Simulation summary

compound; space group; theory; result; observed
CaScAu; P-62m, #189; r2SCAN-L; density of electronic states g(E) within roughly 0.2 eV on either side of the Fermi level 1.082 states/eV per atom; -
NaNCO; R3m, #160; LDA; "direction-averaged optical dielectric constant 2.230; long-wavelength index of refraction (isotropic average) 1.493; optical birefringence (extraordinary minus ordinary) 0.266"; refractive index 1.39 (powder, at 589 nm, in the basal plane, grain immersion)